Crystal, Theory, Volume [Å³/atom], measured
tetragonal RuTa, DFT-r2SCAN, 15.8, volume 15.37 Å³/atom (diffraction)